Calculations on LaScS2 in R3m, no. 160 (cell parameters taken from LaYS2) with PBEsol yield a basal-plane resistivity due to electron-phonon scattering at 300 K of 28.45 μΩ-cm, a ρ_ph(300 K) along c of 65.20 μΩ-cm, an e-ph coupling constant of 0.170 and an electron mean free path λ (300 K) of 10.69 nm. With B3PW91, we obtain for Na2YBiSe4 in P2/m a calculated bandgap of 2.70 eV. With HSE06, we obtain for post-perovskite magnesium metagermanate in Cmcm, no. 63 (-0.5% (100) biaxial strain) a calculated bandgap of 4.80 eV. As measured, unstrained MgGeO3 (Pbca) has an optical gap of 5.68 eV (polycrystal, 295 K, diffuse reflectance). With r²SCAN+D3(BJ)-ATM, we obtain for CaMgPtGaO6 in R3, no. 146 a ΔE_f of -1.92 eV per atom. Calculations on Ca2Pb3O8 in C2/m (at 15 GPa) with GLLB-SC yield a calculated bandgap of 3.27 eV. With PET-OMAD-S (machine-learned potential), we obtain for Ca3InPd4 in Im-3m an atomic volume of 19.4 Å3/atom. With GW (G0W0 from r²SCAN), we obtain for SrBr3 in P-1, no. 2 a calculated bandgap of 3.78 eV. Calculations on NbIrCo in P63/mmc (+3.6% uniaxial strain along [11-20], other dimensions held) with LDA (VWN) yield a D(E) averaged from about 0.2 eV below to about 0.2 eV above E_F of 0.834 states/eV per atom. Calculations on InBiTe2 in R3m with LDA yield a ΔE_f of -0.19 eV per atom. Calculations on V2Pd8NiRu in C2/m, no. 12 (+2.4% uniaxial deformation along [010], cell otherwise fixed) with r²SCAN+SOC yield a calculated bandgap of 0.00 eV. Calculations on TiMoIr3Co3 in P-4m2 with HSE06 yield a ΔE_f of -0.12 eV per atom. Calculations on CoB (cobalt monoboride) in Cmcm, no. 63 with PBEsol (remark: without LO-TO splitting) yield a top zone-centre optical mode of 698 cm-1. With PET-OMat-S (machine-learned potential), we obtain for Sr2Ir3Rh in R-3m, no. 166 a bulk modulus of 133 GPa. Calculations on Hf2SnS6 in P-3m1, no. 164 (P = 0.5 GPa) with M08-HX yield a calculated bandgap of 4.29 eV. Calculations on Sr2CaO3 in P-3m1 (-1% biaxial strain in the (0001) plane) with rigid-ion Morse (force field) yield an atomic volume of 15.6 Å3/atom. Calculations on WAl in P4/mmm, no. 123 with r2SCAN yield a calculated bandgap of 0.00 eV. Calculations on Li2Nb2Se3S in P3m1, no. 156 (uniaxial [11-20] strain of +3%) with HSE06 yield a calculated bandgap of 1.01 eV. Calculations on Ta2NbRu6Pt3 in C2/m with r²SCAN+rVV10+SOC yield a D(E) averaged from about 0.4 eV below to about 0.4 eV above E_F of 0.682 states/eV per atom. Calculations on Ge5SSe2Te2 in R3m, no. 160 with PET-OMAD-S (machine-learned potential) yield a G_H of 25.29 GPa, a VRH Young's modulus of 63.40 GPa, an elastic constant C11 of 94.22 GPa, an elastic constant C12 of 26.58 GPa, an elastic constant C13 of 28.74 GPa and an elastic constant C33 of 48.11 GPa. Calculations on Sn3PtS6Se2 in P3m1, no. 156 (uniaxial [11-20] strain of -2.4%) with HSE12 yield a calculated bandgap of 1.20 eV. With HSE06, we obtain for Ga2Al2AsP2Sb in Cmm2, no. 35 an atomic volume of 23.1 Å3/atom. Calculations on GaB4As4Sb in Imm2 with PBEsol (remark: without LO-TO splitting) yield a top zone-centre optical mode of 663 cm-1. Calculations on MgSeO4 in I-4 with MS0 yield an atomic volume of 18.6 Å3/atom. With HSE06, we obtain for GaAl2NP2 in Imm2, no. 44 a calculated direct band gap of 1.463 eV. With r2SCAN, we obtain for Si2SnGe in Cc, no. 9 (remark: without LO-TO splitting) a top zone-centre optical mode of 483 cm-1. Calculations on YWN3 in Cmcm with DD-PBE0 yield a calculated bandgap of 2.05 eV. With rVV10, we obtain for BiInSb2Te6 in Cm, no. 8 an atomic volume of 34.3 Å3/atom. Calculations on 2H-TaSe2 in P63/mmc (-0.8% uniaxial strain along [1-100]) with HSE06+D3(BJ) yield a softest optical mode frequency at q = 0 (negative if unstable) of 22.13 cm-1. Calculations on LiRuBi2O6 in R3, no. 146 with LDA (remark: not the ground state; doubtful) yield an atomic volume of 11.8 Å3/atom. Calculations on BaSrCuAg in F-43m, no. 216 (cell parameters taken from BaSrPdAg) with PBEsol yield a D(E) averaged from about 0.2 eV below to about 0.2 eV above E_F of 0.747 states/eV per atom, an average v_F of 4.837 10⁵ m/s, an orientationally averaged unscreened plasma frequency of 4.433 eV and a ρ_0λ averaged over transport directions of 13.28 10⁻¹⁶ Ω m². Calculations on Ta2V2CN in Pm, no. 6 with PET-OMAD-S (machine-learned potential) yield a softest optical mode frequency at q = 0 (negative if unstable) of 142.5 cm-1. Calculations on MgCuP in P63mc, no. 186 with PBEsol yield an atomic volume of 14.7 Å3/atom.